* Hf2TiSnS8 (space group Cm): PET-MAD-S 1.6+D3(BJ) (machine-learned potential) (remark: without LO-TO splitting) highest zone-center phonon frequency 356 cm⁻¹
* In2GaAlO6 (space group R3), neutral Ga vacancy, 40-atom cell: r2SCAN meta-GGA net spin moment of the cell 3 μB, largest spin moment on one atom 0.469 μB
* MgMnGe(001) surface (space group P4/nmm), 19.3 Å film: DFT (PBEsol) density of states within about 0.2 eV of the Fermi level 0.565 states/eV per atom, largest spin moment on one atom 2.077 μB
* CdZnSSe (space group Pmm2), neutral Se antisite on the S site, under +0.75% of biaxial strain in the (100) plane ({100} on the underlying tetragonal axes), 32-atom cell, from the pure elements: r2SCAN+rVV10 formation energy 0.29 eV
* ordered RuP0.5As0.5 (space group Pmc21): SevenNet-l3i5 (machine-learned potential) shear modulus (Hill average) 41.29 GPa, Young's modulus (Hill average) 113.0 GPa
* ordered Si0.5Sn0.375Ge0.125 (space group P-43m): PET-OMat-S (machine-learned potential) longitudinal speed of sound in a polycrystal 4.988 km/s, transverse speed of sound in a polycrystal 2.963 km/s, elastic Debye temperature 328.1 K
* wurtzite cadmium selenide(11-20) surface, 8.6 Å film: BLYP+D3(BJ) calculated band gap 1.65 eV [measured: bulk CdSe (P63mc): band gap 1.7 eV (300 K)]
* NiPtGeSi(100) surface (space group Pmn21), 7.1 Å film: r2SCAN meta-GGA density of states within about 0.2 eV of the Fermi level 0.389 states/eV per atom
* Ti3Nb2N5 (space group I4/mmm), P substituting for N (next to 6 Ti), 20% P: r2SCAN meta-GGA density of states within about 0.4 eV of the Fermi level 0.428 states/eV per atom
* anatase hafnia (space group I41/amd), neutral Hf vacancy, 30-atom cell, Hf-rich: WC (remark: doubtful: it includes the strain energy of another functional's geometry) formation energy 18.39 eV
* ordered Hf0.25Zr0.75(0001) surface (space group P63/mmc), 10.2 Å film: DFT (PBE) surface energy 1.77 J/m²
* fcc ruthenium metal(111) surface, 13.2 Å film: r2SCAN meta-GGA (remark: doubtful: it includes the strain energy of another functional's geometry) surface energy 2.52 J/m²
* dinickel silicide (space group Fm-3m), neutral Si vacancy, 24-atom cell: DFT (PBE) density of states within about 0.4 eV of the Fermi level 0.439 states/eV per atom
* In2AlAs2Sb (space group Imm2): PET-OMat-S (machine-learned potential) volume 29.7 Å³ per atom
* HfTiV2Si8 (space group Cm): PET-OMat-S (machine-learned potential) volume 14.3 Å³ per atom
* α′-gallium sesquisulfide (space group Cc): r2SCAN+rVV10 volume 21.4 Å³ per atom [measured: volume 21.34 Å³/atom (294 K, diffraction)]
* CaCoNiP2(100) surface (space group I-4m2), 5.7 Å film: DFT (PBEsol) surface energy 1.46 J/m²
* Ir2NiSi6 (space group I4/mmm), (100) surface, 5.9 Å film: r2SCAN meta-GGA density of states within about 0.2 eV of the Fermi level 0.343 states/eV per atom
* WMoN (space group P2/m), (110) surface, 9.9 Å film: DFT (PBEsol) (remark: doubtful: it includes the strain energy of another functional's geometry) surface energy 2.62 J/m²
* Ge6Si25P (space group P1): r2SCAN meta-GGA lattice constant a 7.732 Å, lattice constant b 7.747 Å, lattice constant c 12.77 Å
* GeSi2N4(010) surface (space group P21/m), 7.4 Å film: PBE0@PBE electron affinity 3.99 eV
* In5P2AsSb2 (space group Cm), neutral Sb antisite on the In site (next to 3 P and 1 Sb), 30-atom cell: r2SCAN meta-GGA mean outward shift of the defect site's first shell of neighbours 0.112 Å, largest shift of a host atom 0.176 Å
* Al2NP(11-20) surface (space group R3m), 6.9 Å film: PET-OMat-S+D3(BJ) (machine-learned potential) surface energy 0.82 J/m²
* Mg2SnGeO6 (space group R3), neutral Mg vacancy (site 1 of 2), 40-atom cell: RPBE net spin moment of the cell 2 μB, largest spin moment on one atom 0.195 μB
* SnGe4Si(11-20) surface (space group P3m1), 4.1 Å film, hydrogen-capped: DFT (PBE) ionization potential 5.05 eV
* CaAgP (space group P-62m): DFT (PBEsol) formation energy -0.81 eV per atom
* Cu2AsBr(11-20) surface (space group P3m1), 8.9 Å film: PBEsol+SOC density of states within about 0.2 eV of the Fermi level 0.510 states/eV per atom
* ordered NbAs0.5P0.5 (space group Imm2): DFT (PBEsol) density of states within about 0.2 eV of the Fermi level 0.168 states/eV per atom
* ZrMoN2(11-20) surface (space group P-6m2), 4.4 Å film: DFT-LDA (remark: doubtful: it includes the strain energy of another functional's geometry) surface energy 2.80 J/m²
* Ag (space group Fm-3m), (111) surface, 21.5 Å film: DFT (PBE) work function 4.38 eV [measured: work function 4.56 eV (fcc, single crystal, (111) face)]
* hafnium orthosilicate (space group Cmmm): DFT (PBEsol) lattice constant a 6.330 Å, lattice constant b 6.501 Å, lattice constant c 2.945 Å
* HfSnO4 (space group Cmmm), F substituting for O (next to 2 Hf and 1 Sn), 1 in 16: DFT (PBE) substitution energy 0.47 eV